Simulation summary

Calculations on antifluorite K2O [Fm-3m] with RPBE yield a ΔHf of -0.9 eV/atom. In the lab, it shows a formation enthalpy of -363 kJ/mol (cubic).
Calculations on spinel FeV2O4 with PBEsol yield a ΔHf of -1.9 eV/atom.
Calculations on AlB2-type TaB2 [P6/mmm] with PBE0 yield a ΔHf of -0.7 eV/atom. In the lab, TaB2 (P6/mmm) shows a formation enthalpy of -209.2 kJ/mol (hexagonal, 298 K).
Calculations on antifluorite Rb2O [Fm-3m] with r2SCAN+rVV10 yield a ΔHf of -1.1 eV/atom. Experiment gives it a formation enthalpy of -330 kJ/mol (antifluorite, 298 K).
Calculations on Pd2MnSn [Fm-3m] with PBE+D3 yield a ΔHf of -0.4 eV/atom.
Calculations on BaTiSi3O9 [P-6c2] with BLYP yield a ΔHf of -3.0 eV/atom.
Calculations on perovskite KZnF3 [Pm-3m] with BEEF-vdW yield a ΔHf of -2.7 eV/atom.
Calculations on Na2Ti3O7 [P21/m] with PBE+D3 yield a ΔHf of -2.8 eV/atom. When it is measured, the formation enthalpy is -3479.8 kJ/mol (monoclinic, 298.15 K).
With PET-OMat (a learned potential that was trained on PBE), at its own relaxed structure and not DFT's, we obtain for beta-K3AlF6 a ΔHf of -3.2 eV/atom. In experiments on K3AlF6 (I41/a), the formation enthalpy is -3358.1 kJ/mol.
With optB88-vdW, we obtain for monoclinic KClO3 [P21/m] a ΔHf of -0.9 eV/atom. Measurements on it find a formation enthalpy of -397.7 kJ/mol (298.15 K, National Bureau of Standards evaluation of thermochemical measurements).
With HSEsol, we obtain for AlB2-type TbB2 a ΔHf of -0.6 eV/atom.
With LDA, we obtain for delta-TaN a ΔHf of -1.3 eV/atom. Measurements on TaN (hexagonal) find a formation enthalpy of -251 kJ/mol (298 K).
With revPBE+D3, we obtain for monoclinic SmPO4 a ΔHf of -3.0 eV/atom. Experimentally, it has a formation enthalpy of -1966 kJ/mol (monazite, powder, 298.15 K, high temperature drop solution calorimetry).
With PBEsol, we obtain for SrAuSi3 [I4mm] a ΔHf of -0.5 eV/atom.
Calculations on Sb2O3 [Fd-3m] with HSE06, corrected for spin-orbit coupling yield a ΔHf of -1.3 eV/atom. In the lab, it shows a formation enthalpy of -711.3 kJ/mol (cubic, 298 K).
With rVV10, we obtain for galaxite (MnAl2O4) a ΔHf of -2.7 eV/atom. Measurements on it find a formation enthalpy of -2100 kJ/mol, or -3.1098 eV/atom (298 K).
Calculations on Ba2SmInTe5 [Cmc21] with optB88-vdW yield a ΔHf of -1.4 eV/atom.
With r2SCAN, we obtain for bowieite (Rh2S3) a ΔHf of -0.6 eV/atom. Experiment gives Rh2S3 (Pbcn) a formation enthalpy of -262.8 kJ/mol (298 K).
Calculations on orthorhombic Ca2Ge with AM05 yield a ΔHf of -0.6 eV/atom.
With vdW-DF2, we obtain for chalcopyrite CuGaS2 a ΔHf of -0.6 eV/atom.
With PBE0, we obtain for K2EuGeSe5 [P21/c] a ΔHf of -1.2 eV/atom.
Calculations on AgI [F-43m] with RPBE yield a ΔHf of -0.3 eV/atom. Measurements on AgI (F-43m) find a formation enthalpy of -14.91 kcal/mol (zinc blende (γ)).
With r2SCAN0, we obtain for Na2W2O7 [Cmce] a ΔHf of -2.3 eV/atom. In the lab, it shows a formation enthalpy of -2401 kJ/mol.
Calculations on orthorhombic SnSe [Pnma] with MACE-MPA-0 (a learned potential that was trained on PBE), at its own relaxed structure and not DFT's yield a ΔHf of -0.4 eV/atom. Measurements on it find a formation enthalpy of -88.7 kJ/mol, or -0.46 eV/atom (298.15 K).
With vdW-DF-cx, we obtain for Tl6SeI4 [P4/mnc] a ΔHf of -0.5 eV/atom. Experiment gives Tl6SeI4 (P4/mnc) a formation enthalpy of -609.7 kJ/mol (298 K, EMF).
With r2SCAN, we obtain for buetschliite (K2Ca(CO3)2) a ΔHf of -2.2 eV/atom.
Calculations on ZrGeTe4 [Cmc21] with optB86b-vdW yield a ΔHf of -0.5 eV/atom.
Calculations on EuF3 [Pnma] with PET-OMat (a learned potential that was trained on PBE), at its own relaxed structure and not DFT's yield a ΔHf of -3.5 eV/atom. When EuF3 (Pnma) is measured, the formation enthalpy is -1584 kJ/mol.
Calculations on TiS3 [P21/m] with r2SCAN-L yield a ΔHf of -1.1 eV/atom.
Calculations on AuSe [C2/m] with r2SCAN yield a ΔHf of -0.1 eV/atom. As measured, it has a formation enthalpy of -1.9 kcal/mol (α, 298 K).
With PET-OMat (a learned potential that was trained on PBE), at its own relaxed structure and not DFT's, we obtain for NaBO2 [R-3c] a ΔHf of -2.3 eV/atom. Measurements on NaBO2 (R-3c) find a formation enthalpy of -975.7 kJ/mol (298 K).
With vdW-DF3-opt2, we obtain for c-Zr3N4 a ΔHf of -1.8 eV/atom.